Computed values

compound; space group; lab value; theory; result
BaZnSbTe4; Cmce; -; r2SCAN; average volume per atom 38.1 Å3/atom
TeO3; R-3c; volume = 11.35 Å³/atom (diffraction); r²SCANh; average volume per atom 11.4 Å3/atom
chalcopyrite ZnGeSb2(102) slab; I-42d; -; r2SCAN; γ_surf 0.61 J m⁻²
triclinic ScMoO3; P-1; -; HSE06; net spin moment 0.00 μB per atom